Calculated properties

YCo3Ga2 (space group P6/mmm)
functional: r2SCAN
largest atomic magnetic moment: 1.87 Bohr magnetons
spontaneous magnetization: 0.00 T
absolute value of the spin polarization at E_F: 0.00 %
energy of the lowest non-ferromagnetic order relative to the ferromagnetic state: -12 meV per magnetic atom

GdMn3V4O12 (space group Im-3)
functional: r2SCAN+U
largest atomic magnetic moment: 6.97 Bohr magnetons
spontaneous magnetization: 1.52 T
energy of the lowest non-ferromagnetic order relative to the ferromagnetic state: 1 meV per magnetic atom

Y5Al2Te2 (space group Cmce)
functional: r2SCAN+rVV10
largest atomic magnetic moment: 0.38 Bohr magnetons
spontaneous magnetization: 0.14 T
absolute value of the spin polarization at E_F: 54 %
energy of the lowest non-ferromagnetic order relative to the ferromagnetic state: 11 meV per magnetic atom

Al7Ta16AsO48 (space group Fmmm)
functional: r2SCAN
largest atomic magnetic moment: 0.20 Bohr magnetons
spontaneous magnetization: 0.00 T
energy of the lowest non-ferromagnetic order relative to the ferromagnetic state: -8 meV per magnetic atom

SrV4O9 (space group P4/n)
functional: r2SCAN+U
remark: the magnetic order is undecided
largest atomic magnetic moment: 0.70 Bohr magnetons
spontaneous magnetization: 0.00 T
energy of the lowest non-ferromagnetic order relative to the ferromagnetic state: -3 meV per magnetic atom

Mn3FeP4 (space group Pm)
functional: r2SCAN
largest atomic magnetic moment: 2.35 Bohr magnetons
spontaneous magnetization: 0.00 T
absolute value of the spin polarization at E_F: 0.00 %
energy of the lowest non-ferromagnetic order relative to the ferromagnetic state: -53 meV per magnetic atom

MnCo5Al2 (space group I4/mmm)
functional: r2SCAN
largest atomic magnetic moment: 3.22 Bohr magnetons
spontaneous magnetization: 1.29 T
absolute value of the spin polarization at E_F: 58 %
energy of the lowest non-ferromagnetic order relative to the ferromagnetic state: 12 meV per magnetic atom

Sc7W12TcO48 (space group P1)
functional: r2SCAN
remark: the magnetic order is undecided
largest atomic magnetic moment: 1.15 Bohr magnetons
spontaneous magnetization: 0.02 T
energy of the lowest non-ferromagnetic order relative to the ferromagnetic state: 0.0 meV per magnetic atom

Ni5Pt6 (space group P1)
functional: r2SCAN
largest atomic magnetic moment: 1.05 Bohr magnetons
spontaneous magnetization: 0.52 T
absolute value of the spin polarization at E_F: 57 %
energy of the lowest non-ferromagnetic order relative to the ferromagnetic state: 50 meV per magnetic atom

PrMnSi (space group P4/nmm)
functional: r2SCAN
remark: 4f moments left out
largest atomic magnetic moment: 3.74 Bohr magnetons
spontaneous magnetization: 0.12 T
absolute value of the spin polarization at E_F: 13 %
energy of the lowest non-ferromagnetic order relative to the ferromagnetic state: -143 meV per magnetic atom
experiment: PrMnSi (Pmmn): ordered moment = 2.86 μB (for Mn, 2 K, neutron powder diffraction)

Cs2AuBr5 (space group P4/mmm)
functional: r2SCAN+rVV10
largest atomic magnetic moment: 0.07 Bohr magnetons
spontaneous magnetization: 0.01 T
absolute value of the spin polarization at E_F: 11 %

CaCo4O8 (space group C2/m)
functional: r2SCANh
largest atomic magnetic moment: 0.92 Bohr magnetons
spontaneous magnetization: 0.00 T
energy of the lowest non-ferromagnetic order relative to the ferromagnetic state: -26 meV per magnetic atom